{"compound": "HfWNi2", "space_group": "Pmmm", "method": "PBE", "average volume per atom [Å³/atom]": 15}
{"compound": "ordered In0.5Al0.5N", "space_group": "R3m, No. 160", "system": "ε_[0001] = +1.6%, uniaxial", "method": "PBE+D3", "electron band mass [mₑ]": 0.10}
{"compound": "Al2Rh", "space_group": "P4/mmm", "method": "SCAN", "remark": "doubtful: it includes the strain energy of another functional's geometry", "E_form [eV/atom]": -0.9}
{"compound": "Ti3Ta3Al2C4", "space_group": "P-3m1, No. 164", "system": "(11-20) in-plane biaxial strain of -0.8%", "method": "PBE", "electronic DOS in a window of about ±0.4 eV centered on the Fermi energy [states/eV per atom]": 0.290, "E_strain [meV per atom]": 2.470, "avg. in-plane stress (+ = tension) [GPa]": -3.399}
{"compound": "ScGa2N3", "space_group": "P3m1, No. 156", "method": "PET-OMat-S (machine-learned potential)", "E_form [eV/atom]": -0.9}
{"compound": "MgZnSi2N4", "space_group": "P21", "system": "+0.8% uniaxial strain along [100]", "method": "PBE+D3", "remark": "doubtful", "directionally averaged hole effective mass (harmonic mean) [mₑ]": 1.263}
{"compound": "Ce2Pt2CdPb", "space_group": "Cm, No. 8", "system": "(001) in-plane biaxial strain of +1.5%", "method": "PBE", "remark": "doubtful: the average over energy may be far from the value at the Fermi level itself, and can even change the other way", "electronic DOS in a window of about ±0.2 eV centered on the Fermi energy [states/eV per atom]": 2.285, "spin polarization near the Fermi level [%]": 66.48}
{"compound": "hcp Tl", "method": "PBEsol", "B0 [GPa]": 36, "lab value": "bulk modulus = 37.53 GPa (isothermal)"}
{"compound": "CaSc2ZrO6", "space_group": "P2_1/c, No. 14", "method": "MACE-MPA-0 (machine-learned potential)", "softest optical mode frequency at q = 0 (negative if unstable) [cm⁻¹]": -88.48}
{"compound": "VMoN2", "space_group": "P-6m2, No. 187", "system": "in the TiMoN2 lattice", "method": "PBEsol", "calculated energy band gap [eV]": 0.0}
{"compound": "RbLuS2", "space_group": "R-3m", "system": "on the lattice of CsLuS2", "method": "HSE06@PBE", "calculated energy band gap [eV]": 3.4, "lab value": "RbLuS2 (R-3m): band gap = 4.0 eV (doped, band edge in photoluminescence excitation)"}
{"compound": "Ta2CrC3", "space_group": "Immm, No. 71", "method": "SevenNet-0 (machine-learned potential)", "softest optical mode frequency at q = 0 (negative if unstable) [cm⁻¹]": 82.51}
{"compound": "Hf3Cu4Ga2", "space_group": "P-62m, No. 189", "method": "r²SCAN", "density [g/cm3]": 11.08, "average nearest-neighbor distance [Å]": 2.524, "lattice constant a [Å]": 6.407, "c-axis lattice parameter [Å]": 3.918, "mean bond length between the Ga site and its 9 nearest neighbours [Å]": 2.673}
{"compound": "La3Cr5SiO14", "space_group": "P3, No. 143", "method": "PBE+U", "average volume per atom [Å³/atom]": 13}
{"compound": "Ge2SbAlS5", "system": "2D form, +0.8% in-plane biaxial strain", "method": "PBEsol", "remark": "doubtful", "valence band maximum below the vacuum level [eV]": 4.9}
{"compound": "Ga6P4SbAs", "space_group": "Pm, No. 6", "system": "(001) in-plane biaxial strain of -3.6%", "method": "PBEsol", "lattice constant a [Å]": 6.595, "b lattice parameter [Å]": 3.806, "c-axis lattice parameter [Å]": 9.837, "density [g/cm3]": 4.970, "average nearest-neighbor distance [Å]": 2.339, "d_min(Sb–first shell) [Å]": 2.505}
{"compound": "MnCoSi", "space_group": "F-43m, No. 216", "method": "PBEsol", "average volume per atom [Å³/atom]": 13, "lab value": "MnCoSi (Pnma): volume = 12.27 Å³/atom (diffraction)"}
{"compound": "TaB", "space_group": "Fm-3m, No. 225", "method": "RPBE", "remark": "without LO-TO splitting", "highest optical phonon frequency at Γ [cm⁻¹]": 573}
{"compound": "hexagonal GaN", "system": "(10-10) in-plane biaxial strain of +2.4%", "method": "PBE", "E_strain [meV per atom]": 14.45, "avg. in-plane stress (+ = tension) [GPa]": 8.072}
{"compound": "LiH", "space_group": "Fm-3m, No. 225", "system": "ε_[110] = -3%, uniaxial", "method": "LDA", "E_strain [meV per atom]": 2.542, "σ (uniaxial, tension positive) [GPa]": -3.659}
{"compound": "AlTaO4", "space_group": "P-4m2", "method": "LDA", "average volume per atom [Å³/atom]": 9, "lab value": "AlTaO4 (C2/m): volume = 11.73 Å³/atom (diffraction)"}
{"compound": "HfWN", "space_group": "P31m, No. 157", "method": "r²SCAN", "average volume per atom [Å³/atom]": 13}
{"compound": "W2MoS6", "system": "2D form, +2.4% in-plane uniaxial strain perpendicular to the shortest lattice vector", "method": "Stillinger-Weber (force field)", "E_strain [meV per atom]": 5.618, "in-plane uniaxial stress (+ tensile, − compressive) [N/m]": 2.627}
{"compound": "TbCo8Si3", "space_group": "C2/c", "method": "PBE", "lattice constant a [Å]": 6.263, "b lattice parameter [Å]": 13.63, "c-axis lattice parameter [Å]": 7.397, "conventional unit cell angle β [degrees]": 112.8}
{"compound": "Co4SnP8", "space_group": "I4_1/a, No. 88", "method": "PBE", "maximum spin magnetic moment on a single atom [μB]": 0.000}
{"compound": "In", "space_group": "I-43d", "system": "-3% biaxial strain in the (001) plane", "method": "PET-OMAD-S (machine-learned potential)", "average volume per atom [Å³/atom]": 25, "lab value": "unstrained In (I4/mmm): volume = 26.02 Å³/atom (diffraction)"}
{"compound": "HgMnSi", "space_group": "F-43m", "method": "PBE", "remark": "not the ground state", "maximum spin magnetic moment on a single atom [μB]": 4.064}
{"compound": "ordered MoSe1.75Te0.25", "space_group": "Cm, No. 8", "system": "ε_[001] = +1%, uniaxial", "method": "rev-vdW-DF2", "remark": "doubtful", "electron band mass [mₑ]": 0.58}
{"compound": "Sn4S2SeTe", "space_group": "Pm, No. 6", "system": "(001) in-plane biaxial strain of -0.5%", "method": "HSE06@PBE", "calculated smallest direct gap [eV]": 1.116}
{"compound": "Sb2SeTe2", "system": "2D form, +3.6% in-plane biaxial strain", "method": "HSE06@PBE", "remark": "doubtful", "conduction band minimum below the vacuum level [eV]": 4.4}
{"compound": "Heusler MnPt2Al", "system": "in the MnAu2Al lattice", "method": "PBE", "electronic DOS in a window of about ±0.2 eV centered on the Fermi energy [states/eV per atom]": 0.482, "Fermi-surface average of vF [10⁵ m/s]": 7.048, "spin polarization near the Fermi level [%]": -15.36, "maximum spin magnetic moment on a single atom [μB]": 3.879}
{"compound": "Ca3ZrOsO7", "space_group": "I4mm", "method": "PBEsol", "average volume per atom [Å³/atom]": 13}